Simulation summary

Experimentally, Ba3Sn2As4 (P21/c) has a = 8.066, b = 19.861, c = 7.931 Å (X-ray diffraction, on the paper's own axes). DFT-LDA predicts that monoclinic Ba3Sn2As4 [P21/c] has a cell length a of 7.965 Å, a unit cell dimension b of 19.57 Å, a c-axis length of 7.864 Å, a density of 5.551 g/cm^3, an avg. NN distance rNN of 2.822 Å and a cell angle beta (conventional cell) of 112.1 °.
revPBE predicts that orthorhombic TiNbSi4 [Amm2] has an electronic DOS in a window of about ±0.2 eV centered on the Fermi energy of 0.414 states/eV per atom.
DFT-LDA predicts that trigonal Pb2Si4CGe5 [P3m1] (3 GPa) has an electronic DOS in a window of about ±0.4 eV centered on the Fermi energy of 0.355 states/eV per atom.
r2SCAN+rVV10 predicts that trigonal SrSiP2 [P3m1] has a formation enthalpy of -0.2 eV atom⁻¹.
B3LYP predicts that O3-NaCoO2 [R-3m] (20 GPa) (remark: doubtful: the step to a band edge, which was taken from another method's bands, may not hold here) has a computed smallest direct gap of 4.309 eV.
HSE gives rhombohedral B2NP [R3m] a computed smallest direct gap of 2.319 eV.
GGA-PBEsol predicts that hexagonal Ni2AsBi [P-6m2] (+0.75% (0001) biaxial strain) has a cell length a of 3.841 Å, a c-axis length of 5.148 Å, a density of 10.13 g/cm^3, an avg. NN distance rNN of 2.466 Å, a min. As–1NN distance of 2.514 Å and a longest As–X distance (X = first-shell neighbor) of 2.514 Å.
GGA-PBE gives monoclinic GeSiN2O [Cm] (-1.5% (001) biaxial strain) a mean atomic volume of 13 Å³/atom.
GGA-PBEsol gives orthorhombic K3TaNb2O9 [Cmmm] (+1.6% (001) biaxial strain) a longest Nb–X distance (X = first-shell neighbor) of 2.027 Å and a strain perpendicular to the (001) plane of -0.549 %.
Experiment gives unstrained Mg2SiO4 (forsterite, orthorhombic, Pnma) a static permittivity of 6.2. GGA-PBEsol gives gamma-Mg2SiO4 (under uniaxial strain of -0.8% in the [110] direction) a static εr of 8.
SCAN predicts that SnSi3 [C2/m] has an electronic DOS in a window of about ±0.2 eV centered on the Fermi energy of 0.164 states/eV per atom.
GGA-PBE predicts that tetragonal AuIn [P4/mmm] has an electronic DOS in a window of about ±0.2 eV centered on the Fermi energy of 0.317 states/eV per atom and a ⟨vF⟩ of 11.50 10⁵ m/s.
WC gives a two-dimensional crystal of ordered TiS1.5Se0.5 an electronic DOS in a window of about ±0.2 eV centered on the Fermi energy of 0.220 states/eV per atom.
As measured, Sn (Fd-3m) at ambient pressure has a volume of 34.19 Å³/atom (diffraction). GFN1-xTB (tight binding) gives α-Sn (1 GPa) a mean atomic volume of 34 Å³/atom.
optB88-vdW predicts that monoclinic ordered CoGe0.25Si0.75 [P21] has a formation enthalpy of -0.4 eV atom⁻¹.
Measurements on LuSe (Fm-3m) find a volume of 21.67 Å³/atom (diffraction). PET-OMAD-S (machine-learned potential) predicts that cubic LuSe [F-43m] has a mean atomic volume of 29 Å³/atom.
DFT-LDA predicts that honeycomb Na2IrO3 has a mean atomic volume of 11 Å³/atom.
RPBE predicts that cubic CoCuRh4O8 [F-43m] has a maximum site-projected spin moment of 2.415 Bohr magnetons.
GLLB-SC gives trigonal Ga3PAs2 [P3m1] (6 GPa) a CBM effective mass of 0.19 m_0.
HSE gives monoclinic Sc3YAl2N6 [C2/m] a computed smallest direct gap of 1.514 eV.
GGA-PBE gives Al4PAsSb2 [P3m1] a formation enthalpy of -0.3 eV atom⁻¹.
r²SCAN gives anti-CdI2-type Ag2O (under uniaxial strain of -1% in the [11-20] direction) a density of states at the Fermi energy of 0.629 states/eV per atom, a ⟨vF⟩ of 3.732 10⁵ m/s, an E(ε) − E(0) of 0.220 meV per atom and a uniaxial normal stress (compression negative) of -0.495 GPa.
PET-OMat-S (machine-learned potential) predicts that monoclinic Sc2InBN4 [P2/m] has a mean atomic volume of 13 Å³/atom.
GGA-PBE predicts that tetragonal Mg2AlTaO6 [P4/mmm] has a mean atomic volume of 11 Å³/atom.
r²SCAN gives trigonal ordered Ge0.25Si0.75O2 [P312] (remark: doubtful) a hole conductivity effective mass (directional harmonic mean) of 2.119 m_0.
mBJ gives monoclinic HfVO4 [Cm] a total magnetic moment per atom of 0.2 μ_B/atom.
r²SCAN predicts that monoclinic Hf2ZrGeO8 [Cm] has an average Zr-site bond length (6 nearest neighbors) of 2.119 Å.
PET-OMAD-S+D3(BJ) (machine-learned potential) gives trigonal Hf3S5Se [P3m1] a mean atomic volume of 21 Å³/atom.
Experiment gives KAuS5 (Ibam) a volume of 24.59 Å³/atom (diffraction). GGA-PBE gives KAuS5 [Ibam] a mean atomic volume of 28 Å³/atom.
In the lab, NbC (Fm-3m) shows a bulk modulus of 307 GPa (initial value from lattice parameter compression, shock-based marker pressure scale, high-pressure X-ray diffraction). PET-OMat-S (machine-learned potential) predicts that cubic NbC has an incompressibility of 284 GPa.
GGA-PBEsol predicts that RuNi2Ga [Fm-3m] has a lowest zone-centre optic mode frequency (negative when imaginary) of 151.1 cm-1.
As measured, BPO4 (P3121) at ambient pressure has a volume of 9.48 Å³/atom (diffraction). PBEsol+D3(BJ) gives monoclinic BPO4 [P21] (15 GPa) a mean atomic volume of 9 Å³/atom.